Computed values

Crystal  Symmetry  Method  Result  experiment
NaLaOsH6  F-43m  r2SCAN  volume 10.9 A^3/atom  -
KLiBaZnF6  F-43m  HSE06  calculated bandgap 8.29 eV  -
NH4Hg2I3  P-42m  HSE06+D3  calculated E_g (direct) 0.43 eV; density 5.30 g/cm³  -
ScS  P-6m2  r2SCAN  volume 18.2 A^3/atom  ScS (Fm-3m): volume 17.23 Å³/atom (diffraction)